Computed values

## TiMoCN [P31m], using the HfMoCN cell parameters
DFT (PBEsol) results
300 K lattice-scattering resistivity in the basal plane: 150.7 micro-ohm cm
phonon-limited resistivity along the c axis at 300 K: 83.61 micro-ohm cm
λ: 0.891
electron mean free path (EMFP) at 300 K: 1.726 nm

## Ca2SnS3 [P-3m1]
MACE-MPA-0 (machine-learned potential) results
modulus of rigidity (Hill average): 33.24 GPa
VRH-averaged elastic modulus E: 83.48 GPa
single-crystal elastic constant C11: 96.46 GPa
single-crystal elastic constant C12: 31.08 GPa
single-crystal elastic constant C13: 40.25 GPa
single-crystal elastic constant C33: 96.85 GPa

## Pd4Ni [Immm]
DFT (r2SCAN) results
mass per unit volume: 11.27 g cm⁻³
mean nearest-neighbor separation: 2.660 angstrom
a: 2.741 angstrom
b lattice parameter: 3.816 angstrom
length of lattice vector c: 13.64 angstrom
avg. NN distance at the Pd site (12 neighbors): 2.729 angstrom

## Al4BAs3P2 [R3m]
hybrid DFT (HSE06) results
theoretical bandgap energy: 1.29 eV

## In2AlP3 [Cm]
hybrid DFT (HSE06) results
theoretical bandgap energy: 0.00 eV

## YCoGa5 [P4/mmm]
PBEsol+DMFT results
largest screened d-shell local moment in the paramagnetic phase: 0.058 μB
largest unscreened (instantaneous) d-shell local moment: 1.368 μB
ratio of the quasiparticle effective mass to the band mass: 1.105

## ZnGa2Se4 [I-42m], using the ZnIn2Se4 cell parameters
DFT (LDA) results
theoretical bandgap energy: 0.52 eV
expt.: unstrained ZnGa2Se4 (defective stannite, I-42m): band gap 2.32 eV (single crystal, 298 K, optical absorption)

## BeZn3SeTe3 [Pmm2]
DFT (PBEsol) results
E_f: -0.43 eV/atom

## Sr3BeN2O [P4/mmm]
BLYP results
electron effective mass m*: 0.30 m_0

## TiSn2Se6 [C2/m], under biaxial strain of -3% in the (001) plane
DFT (LDA) results
cell volume per atom: 22.6 Å3/atom

## ZrNi2Si2 [I4/mmm], under biaxial strain of -1.2% in the (001) plane
hybrid DFT (HSE06) results
theoretical bandgap energy: 0.00 eV

## Ce2N2Se [P-3m1]
PET-OMat-S (machine-learned potential) results
remark: without LO-TO splitting
ω_max(Γ): 449 cm⁻¹

## Sc2InGaO6 [P-3m1], -3% strain applied along the [0001] axis
DFT (r2SCAN) results
remark: without LO-TO splitting
ω_max(Γ): 689 cm⁻¹

## InAl4P4As [R3m], under uniaxial strain of +2% in the [1-100] direction, other dimensions fixed
DFT (PBEsol) results
static relative permittivity: 11.5

## Y2CoPtB [P4/mmm], under biaxial strain of +1.5% in the (110) plane
PBEsol+DMFT results
theoretical bandgap energy: 0.00 eV

## HfNi6Sn [P-6m2]
SCAN+rVV10 results
DOS within ~0.2 eV of EF: 0.451 states/eV per atom

## CsYTe2 [R3m]
B1WC results
theoretical bandgap energy: 2.22 eV

## Ge2Si3 [R3m]
HSEsol results
cell volume per atom: 20.7 Å3/atom

## ScAuIn5 [P4/mmm]
DFT (PBEsol) results
ρ(300 K): 27.8 micro-ohm cm

## CaAlLaAg [P4mm], using the CaMgLaAg cell parameters
DFT (r2SCAN) results
Drude plasma energy ħω_p averaged over directions: 2.497 eV
Drude plasma frequency for light polarized in the basal plane: 2.905 eV
c-axis unscreened plasma energy: 1.355 eV
bulk resistivity × MFP, directional mean: 30.77 10⁻¹⁶ Ω m²
in-plane ρλ product: 22.74 10⁻¹⁶ Ω m²
(ρλ)_c: 104.7 10⁻¹⁶ Ω m²

## Heusler MnCo2Sn, [110], [001] shear strain component = +2.25%
DFT (LDA) results
net spin moment: 1.25 μB per atom
expt.: unstrained MnCo2Sn (Fm-3m): saturation moment per atom 1.27 μB (saturation magnetisation)

## Sn6Si3Ge [R3m], -0.5% strain applied along the [11-20] axis
DFT (LDA) results
theoretical bandgap energy: 0.00 eV

## Pt10GaSn [P-1]
HSEsol results
theoretical bandgap energy: 0.00 eV

## CsRbTe [F-43m]
DFT (PBEsol) results
ν (Hill average): 0.327
speed of sound (longitudinal, polycrystalline): 2.256 km/s
vt (polycrystal): 1.144 km/s
elastic-constant Debye temperature TD: 101.2 K